First-principles data

## CaSn2Se3 (space group C2/m), Sc substituting for Ca, 1 in 5
HSE06 results
calculated largest energy gap near the Fermi level: 0.835 eV
calculated E_LUMO − E_HOMO: 0.000 eV

## orthorhombic WMnO₄ (space group Cmcm)
RS-DDH results
remark: not the ground state
calculated largest energy gap near the Fermi level: 4.762 eV
calculated E_LUMO − E_HOMO: 4.762 eV
maximum atom-resolved spin moment: 4.406 μB
measured: WMnO4 (P2/c): ordered moment = 4.6 μB (for Mn, at a low temperature, by neutron powder diffraction, on a polycrystal)

## trigonal Zn₂HgMgTe₄ (space group P3m1)
HSE06 results
calculated largest energy gap near the Fermi level: 1.318 eV
calculated E_LUMO − E_HOMO: 1.318 eV

## stannite HgCu₂GeS₄, Te_S center, 1 in 16
HSE06 results
calculated largest energy gap near the Fermi level: 0.982 eV
calculated E_LUMO − E_HOMO: 0.982 eV
measured: undoped HgCu2GeS4 (high-temperature orthorhombic, Pmn21): band gap = 1.6 eV